DFT results

| crystal | symmetry | system | method | remark | result | lab value |
|---|---|---|---|---|---|---|
| Mo2 Si3 Ta2 W1 | C2/c, #15 | - | HSE03 | - | density of electronic states g(E) within roughly 0.4 eV on either side of the Fermi level 0.394 states/eV per atom | - |
| InGaAlSb3 | P3m1 | neutral In vacancy (site 2 of 2), 36-atom cell | PBEsol0 | - | calculated gap between the highest occupied and lowest unoccupied levels 0.000 eV | - |
| Pd5 V4 | I4/mmm, #139 | - | DFT-HSE06 | - | density of electronic states g(E) within roughly 0.2 eV on either side of the Fermi level 0.715 states/eV per atom | - |
| high-temperature hexagonal barium aluminate | - | substitutional arsenic impurity at the oxygen site (AsO) (5-fold site), As doping level: 12.5% | r²SCAN0 | doubtful | calculated largest gap near EF 2.319 eV | undoped BaAl2O4 (P63): band gap = 5.8 eV (approximate) |
| Ge1 La4 P2 | Cmcm, #63 | (010) facet, 13.7 Å thin film | DFT (LDA) | - | WF 2.9 eV | - |
| Sc4ZrAg3 | P4/mmm | - | r²SCAN+SOC | - | density of electronic states g(E) within roughly 0.4 eV on either side of the Fermi level 0.998 states/eV per atom | - |
| Al1 Rh8 | I4/mmm, #139 | (110) facet, 5.7 Å thin film | DFT-HSE06 | doubtful: it includes the strain energy of another functional's geometry | specific surface energy 2.2 J m⁻² | - |
| Au1 Mn1 O3 | P-1, #2 | - | PBEsol+DMFT | not the ground state | largest local d moment surviving at long times in the paramagnet 3.873 μ_B; largest unscreened (instantaneous) d-shell local moment 3.956 μ_B | - |
| Hg2Zn2STe3 | Cm | neutral Zn vacancy (next to 4 Te), 32-atom cell, from the pure elements | r²SCAN+D3(BJ)-ATM | doubtful: it includes the strain energy of another functional's geometry | formation energy E_f 2.3 eV | - |
| Ba1 Ca1 Co4 Ga8 Mg4 Sr2 | I4/mmm, #139 | - | MACE-MPA-0 (machine-learned potential) | - | K0 53 GPa | - |
| Al4 Ga2 In1 N7 | R3m, #160 | substitutional sulfur impurity at the nitrogen site (SN) (site 5 of 7), 1 in every 21 substituted | DFT-HSE06 | doubtful: it includes the strain energy of another functional's geometry | ΔE_sub 2.8 eV | - |
| cubic double perovskite strontium aluminum niobate | - | substitutional bismuth impurity at the niobium site (BiNb), 1 in every 4 substituted | BEEF-vdW | - | ΔE_sub 7.8 eV | - |
| Sc2Cu3Ga | R-3m | Li substituting for Ga, 1 in 4 | SG4 | - | density of electronic states g(E) within roughly 0.4 eV on either side of the Fermi level 0.826 states/eV per atom | - |
| Cl5 Cs2 Ir1 O1 | Cmcm, #63 | substitutional nitrogen impurity at the oxygen site (NO), 1 in every 4 substituted | GW (G0W0@r²SCAN) | doubtful | calculated largest gap near EF 2.678 eV | - |
| dolomite-type CaB2SnO6 | - | neutral calcium vacancy (VCa), cell size N_atoms = 40 | DFT-PBEsol | - | total spin moment ms of the cell 2 μ_B; largest single-site spin moment (m_max) 0.110 μ_B | - |
| Au2 Ga1 Sr1 Zn1 | I-4m2, #119 | neutral interstitial strontium (Sr_i), relative to the pure elements, supercell of 25 atoms | vdW-DF-C09 | doubtful: it includes the strain energy of another functional's geometry | formation energy E_f 1.3 eV | - |
| ordered Hf0.5Zr0.5N | C2/m, #12 | - | DFT-PBEsol | without LO-TO splitting | highest-frequency Γ mode without LO–TO splitting 657 cm-1 | - |
| Hg1 Pd1 | P213, #198 | (001) facet, 13.0 Å thin film | DFT-r2SCAN | - | specific surface energy 0.7 J m⁻² | - |
| hcp nickel | P63/mmc, #194 | - | r²SCAN+rVV10 | - | density of electronic states g(E) within roughly 0.4 eV on either side of the Fermi level 1.403 states/eV per atom; spin polarisation of the electronic states near the Fermi level -78.38 %; largest single-site spin moment (m_max) 0.717 μ_B | Ni (Fm-3m): ordered moment = 0.6 μB (for Ni, reduced to saturation at 0 K) |
| Cu1 Si1 Y1 | P63/mmc, #194 | substitutional germanium impurity at the silicon site (GeSi), 1 in every 8 substituted | AM05 | - | density of electronic states g(E) within roughly 0.4 eV on either side of the Fermi level 0.471 states/eV per atom | - |
| Ir2 Pd1 Sc4 Zn1 | R-3m, #166 | substitutional silver impurity at the zinc site (AgZn), 1 in every 4 substituted | BEEF-vdW | - | density of electronic states g(E) within roughly 0.4 eV on either side of the Fermi level 0.596 states/eV per atom | - |
| Hf1 Ni2 Si2 | I4/mmm, #139 | substitutional lithium impurity at the nickel site (LiNi), 1 in every 10 substituted | DFT-HSE06 | - | density of electronic states g(E) within roughly 0.4 eV on either side of the Fermi level 0.330 states/eV per atom | - |
| Ga5 Ge6 O30 Sc7 | P1, #1 | - | DFT-PBEsol | - | cell volume per atom 12 Å³/atom | - |
| Cu1 P2 Si1 | I-42d, #122 | - | DFT (LDA) | - | calculated energy band gap 0.0 eV | - |
| spinel Mg2VO4 | - | substitutional titanium impurity at the vanadium site (Ti_V), 1 in every 4 substituted | HISS | - | total spin moment ms of the cell 3 μ_B; largest single-site spin moment (m_max) 0.814 μ_B | - |
| Ag5 Al1 | - | (11-20)-oriented slab, approximately 9 Å thick, {110} in cubic notation, with gold replacing the outermost silver | HISS | doubtful | density of electronic states g(E) within roughly 0.2 eV on either side of the Fermi level 0.309 states/eV per atom | - |
| As2 In1 K2 Li1 | Cmce, #64 | (110) facet, 9.9 Å thin film | HSE12s | - | CBM depth below vacuum 2.5 eV | - |
| Al1 Pd2 Sc1 Sr1 | I-4m2, #119 | (100) facet, 4.3 Å thin film | DFT-r2SCAN | - | average nearest-neighbor distance 2.605 angstrom; distance between the top and bottom atomic planes of the slab 2.985 angstrom; minimum interatomic distance 2.447 angstrom | - |
| Al1 Co1 Ir1 Pt1 | P4mm, #99 | (110) facet, 7.8 Å thin film | PET-OMat-S (machine-learned potential) | - | specific surface energy 2.0 J m⁻² | - |
| Au1 Ge1 Zn1 | F-43m, #216 | (110) facet, 10.7 Å thin film | DFT-HSE06 | - | density of electronic states g(E) within roughly 0.2 eV on either side of the Fermi level 0.223 states/eV per atom | - |
| Al1 Pd2 Y3 | P4/mmm, #123 | (110) facet, 9.8 Å thin film | WC | - | calculated energy band gap 0.0 eV | - |
| CuAlGe | F-43m | (110) surface, 8.1 Å film | DFT (LDA) | doubtful: it includes the strain energy of another functional's geometry | specific surface energy 1.2 J m⁻² | - |